First-principles data

With DFT-PBEsol, we obtain for Ti2MoNbRu4 in P4/mmm a lowest Γ-point phonon frequency excluding acoustic modes (imaginary reported as negative) of 89.82 cm^-1. With DFT-r2SCAN, we obtain for alpha-sodium azide a mean clamped-ion dielectric constant of 2.274 and a directionally averaged long-wavelength refractive index of 1.508. When NaN3 (R-3m) is measured, the electronic permittivity is 2.2 and the refractive index is 1.52 (along c). With DFT-r2SCAN, we obtain for KSr2O6I in R-3 (+1.5% biaxial strain in the (11-20) plane, other dimensions held) a lowest Γ-point phonon frequency excluding acoustic modes (imaginary reported as negative) of 95.81 cm^-1, a mean clamped-ion dielectric constant of 3.043 and a directionally averaged long-wavelength refractive index of 1.744. With PET-OMat-S (machine-learned potential), we obtain for AgAlIn₂ in Amm2, No. 38 a lowest Γ-point phonon frequency excluding acoustic modes (imaginary reported as negative) of 65.88 cm^-1. Calculations on MnCu in P4/mmm, No. 123 (cell parameters taken from MnPd) with LAK yield a density of states within about 0.4 eV of the Fermi energy of 0.465 states/eV per atom and a highest spin moment of any atom of 4.127 μB. Calculations on InAl₂Sb₃ in I-4m2, No. 119 with DFT-HSE06 yield a theoretical minimum direct energy gap of 1.495 eV. Calculations on NaBiF4 in I41/amd with DFT-r2SCAN yield an atomic volume of 14.2 Å³/atom. With DFT-PBEsol, we obtain for reidite (zirconium(IV) silicate) (at a pressure of 5 GPa) a static k value of 15.4. When ZrSiO4 (zircon, I41/amd) at ambient pressure is measured, the static permittivity is 12 (ceramic, approximate value). With DFT-PBEsol, we obtain for hexagonal tungsten silicide in P6₂22, No. 180 (remark: without LO-TO splitting) a highest Γ-point phonon frequency of 420 cm^-1. In experiments on WSi2 (I4/mmm), the highest zone-centre phonon is 450 cm⁻¹ (film, Raman scattering). Calculations on Ti₆Ga₂P in P-62m, No. 189 with DFT-r2SCAN yield a ρ(300 K) of 41.7 μΩ cm. Calculations on ordered Al₀.₅In₀.₅NbO₄ in P2, No. 3 with DFT-r2SCAN yield a hole conductivity effective mass (directional harmonic mean) of 1.821 m_0, a largest normal-mode wavenumber at the simulation cell's Brillouin-zone center of 822.4 cm^-1 and a mixing enthalpy with respect to P2/c InNbO₄ and P2/c AlNbO₄ of 30.63 meV/atom. With DFT-r2SCAN, we obtain for NbPd2Al in P4/mmm (at 4 GPa) (remark: without LO-TO splitting) a highest Γ-point phonon frequency of 326 cm^-1.